| Crystal | Space group | System | Functional | Remark | Calculated band gap [eV] | observed |
|---|---|---|---|---|---|---|
| NaSnN | P6$_{3}$mc | -3% uniaxial strain along [0001], other dimensions held | HSE06@PBE | - | 1.9 | - |
| ZrI$_{4}$ (zirconium tetraiodide) | C2/c | -2.25% biaxial strain in the (001) plane | PBE0@PBE | - | 3.3 | - |
| K$_{3}$NaAu$_{8}$ | P3m1 | - | DFT (PBEsol) | - | 0.0 | - |
| TiTaC$_{2}$ | R$\bar{3}$m | - | revPBE | - | 0.0 | - |
| SnGeSeTe | Pm | +5.4% shear strain between [100] and [010] | DFT-LDA | doubtful: the gap is so narrow that the bands may be crossed or inverted | 0.1 | - |
| WMoS3Se | P3m1 | +0.5% biaxial strain in the (0001) plane | GW (G0W0@LDA) | doubtful | 1.1 | - |
| Li$_{6}$InAuS$_{4}$ | R$\bar{3}$ | - | HSE06@PBE | - | 2.0 | - |
| ilmenite-type lithium niobate | - | at 8 GPa | AM05 | - | 3.7 | LiNbO3 (R3c) at ambient pressure: band gap = 3.76 eV (powder, diffuse reflectance) |
| Cd$_{2}$SnGeO$_{6}$ | R3 | +0.5% biaxial strain in the (0001) plane | HSE06@PBE | - | 2.0 | - |
| Ge3SiO8 | P2/m | +2% biaxial strain in the (100) plane, other dimensions held | DFT (PBE) | - | 1.2 | - |
| SnSSe | C2/m | +2% uniaxial strain along [010] | PBE+D3(BJ) | - | 0.5 | SnSSe (alloy, P-3m1): band gap = 1.59 eV (nanostructure, diffuse reflectance) |
| BaC$_{2}$ (barium carbide) | I4/mmm | on the lattice of SrC2 | HSE06@PBE | - | 2.0 | - |
| Sc$_{2}$YGaN$_{4}$ | Pmmm | - | GW (G0W0@PBE) | - | 1.3 | - |
| ScF$_{3}$ (scandium fluoride) | R$\bar{3}$c | - | PBE0 | - | 9.4 | - |
| GaS (gallium(II) sulfide) | R3m | +1.2% uniaxial strain along [0001] | PBE+D3(BJ) | - | 1.6 | GaS (3-layer polytype, R3m): band gap = 2.53 eV (nanostructure, optical) |
| Zn$_{2}$SSe | P3m1 | -3.6% biaxial strain in the (0001) plane | HSE06@PBE | - | 2.5 | - |